First-principles data

Compound & Symmetry & System & Functional & Remark & Result & expt. \\
\hline
Mn4Ni5 & I4/mmm & - & hybrid DFT (HSE06) & not the ground state & magnetic moment 2.2 μ_B/atom & - \\
Al2GeO & I-42d & - & SevenNet-l3i5 (machine-learned potential) & - & mean atomic volume 14 Å^3/atom & - \\
Cd3Zn3Se5Te & P3m1 & (0001) in-plane biaxial strain of +1.6% & hybrid DFT (HSE06) & - & theoretical band-gap energy 1.4 eV & - \\
molybdenum tin platinum sulfide MoSnPtS6 & P3m1 & - & MS0 & doubtful: it includes the strain energy of another functional's geometry & formation energy -0.4 eV per atom & - \\
VPd7 & I4/mmm & - & PBEsol+DMFT & - & maximum dynamically screened moment of a d shell in the paramagnetic state 0.634 Bohr magnetons; largest equal-time local magnetic moment of any d shell 1.994 Bohr magnetons; ratio of the quasiparticle effective mass to the band mass 1.328 & - \\
In3Ga2P2As3 & Imm2 & (010) in-plane biaxial strain of -1.2% & DFT (r2SCAN) & - & mean atomic volume 25 Å^3/atom & - \\
Ge6H16O4P2 & P-1 & - & HSE06+D3(BJ) & - & theoretical E_g (direct) 4.239 eV; directionally averaged hole effective mass (harmonic mean) 1.422 m0 & - \\
titanium molybdenum vanadium nitride TiMo3V2N6 & P3m1 & - & PET-OMat-S (machine-learned potential) & - & G_Hill 209.4 GPa; polycrystalline Young's modulus (Hill) 515.7 GPa; C11 520.2 GPa; C12 161.4 GPa; C13 211.8 GPa; C33 712.5 GPa & - \\
PbTeWO6 & P3 & - & DFT (r2SCAN) & - & ρ_calc 7.453 g/cm^3; a-axis length 5.634 angstrom; unit-cell parameter c 4.981 angstrom; mean Pb-site bond distance (CN = 6) 2.608 angstrom & - \\
SeO3 & P-421c & at 6 GPa & evGW0@r2SCAN & - & theoretical E_g (direct) 5.472 eV & - \\
Sc4CoCu3 & P4/mmm & -3.6% biaxial strain in the (001) plane & DFT-LDA & - & magnetic moment 0.0 μ_B/atom & - \\
CS2 & P42/mnm & - & rev-vdW-DF2 & doubtful & directionally averaged hole effective mass (harmonic mean) 1.117 m0 & - \\
Mg-Ni-Al compound Mg5Ni6Al & Immm & - & MACE-MPA-0 (machine-learned potential) & without LO-TO splitting & highest optical phonon frequency at Γ 303 cm⁻¹ & - \\
C8H6O2 & P21/c & - & r2SCAN+D3(BJ) & - & ρ_calc 1.407 g/cm^3; average nearest-neighbor distance 1.149 angstrom; a-axis length 7.458 angstrom; lattice constant b 5.168 angstrom; unit-cell parameter c 9.100 angstrom; angle β between the conventional lattice vectors a and c 115.5 degrees & - \\
Bi2S2ICl & P3m1 & - & PET-MAD-S 1.6+D3(BJ) (machine-learned potential) & - & softest optical mode frequency at q = 0 (negative if unstable) 14.37 cm⁻¹ & - \\
yttrium rhodium boride YRh3B2 & P6/mmm & - & DFT (PBEsol) & - & mean atomic volume 13 Å^3/atom & - \\
Cu3BiSe4 & P-43m & - & r2SCAN-L & - & mean atomic volume 24 Å^3/atom & - \\
titanium zirconium carbide Ti2ZrC & P63/mmc & at the lattice parameters of Ti2AlC & hybrid DFT (HSE06) & - & average DOS within approximately ±0.2 eV of the Fermi level 0.445 states/eV per atom & - \\
Ta-Ir compound TaIr2 & Cmmm & under uniaxial strain of -4.5% in the [100] direction, other dimensions fixed & DFT (r2SCAN) & - & average DOS within approximately ±0.2 eV of the Fermi level 0.441 states/eV per atom; strain energy 52.25 meV/atom; longitudinal stress in uniaxial tension (+) or compression (−) -24.99 GPa & - \\
YSc2Ga2N5 & R3m & - & LAK & - & directionally averaged hole effective mass (harmonic mean) 0.726 m0 & - \\
scandium sulfide Sc2S3 & Fddd & (001) in-plane biaxial strain of +2.4% & hybrid DFT (HSE06) & doubtful & electron band mass 0.49 m0 & - \\
C16H11BrO & P21/c & external pressure of 1 GPa & r2SCAN+D3(BJ) & - & mean atomic volume 10 Å^3/atom & C16H11BrO (P21/c) at ambient pressure: volume 10.64 Å³/atom (153 K, diffraction) \\
MnCo4Ga3 & Pmmm & +2.4% biaxial strain in the (100) plane, other dimensions held & DFT (PBEsol) & - & average nearest-neighbor distance 2.487 angstrom; distance from manganese to the closest atom in its first coordination shell 2.504 angstrom; first-shell Mn bond distance (max.) 2.881 angstrom & - \\
Sc-Fe-Co compound Sc2FeCo3 & R-3m & (0001) in-plane biaxial strain of -1.6% & DFT (PBEsol) & doubtful & magnetic moment 0.4 μ_B/atom & - \\
copper aluminum telluride CuAlTe2 & R3m & - & GAM & - & average DOS within approximately ±0.2 eV of the Fermi level 0.089 states/eV per atom & - \\
CuAg5 & Cmmm & -3% biaxial strain in the (001) plane & DFT (r2SCAN) & - & strain energy 9.969 meV/atom; average in-plane stress (tensile positive) -3.557 GPa & - \\
RbCrS2O8 & P-3 & at the lattice parameters of KCrS2O8 & DFT (r2SCAN) & - & largest local magnetic moment (spin contribution) 2.840 Bohr magnetons & - \\
33R-SiC & R3m & -2.4% biaxial strain in the (10-10) plane & DFT (PBEsol) & - & directionally averaged hole effective mass (harmonic mean) 0.597 m0; strain energy 21.32 meV/atom; average in-plane stress (tensile positive) -14.15 GPa & unstrained SiC (4H, P63mc): hole mass 1 m_e (300 K) \\
ordered ScTe0.5S0.5 & P4/mmm & - & DFT (r2SCAN) & - & average DOS within approximately ±0.2 eV of the Fermi level 0.666 states/eV per atom; mean Fermi speed 5.647 10⁵ m/s; G_Hill 39.13 GPa; polycrystalline Young's modulus (Hill) 100.9 GPa; C11 132.2 GPa; C12 82.86 GPa & - \\
NbOBrI2 & C2/m & - & HSE06+D3(BJ) & - & theoretical E_g (direct) 1.457 eV & - \\
SrCoNiP2 & C2 & - & SCAN+rVV10 & - & average DOS within approximately ±0.4 eV of the Fermi level 0.548 states/eV per atom; spin polarization near E_F 4.33 %; largest local magnetic moment (spin contribution) 1.149 Bohr magnetons & - \\
Nb-Ir-Co compound NbIrCo2 & Amm2 & -2% strain applied along the [010] axis & DFT (r2SCAN) & - & average DOS within approximately ±0.2 eV of the Fermi level 0.738 states/eV per atom; strain energy 6.796 meV/atom; longitudinal stress in uniaxial tension (+) or compression (−) -8.514 GPa & - \\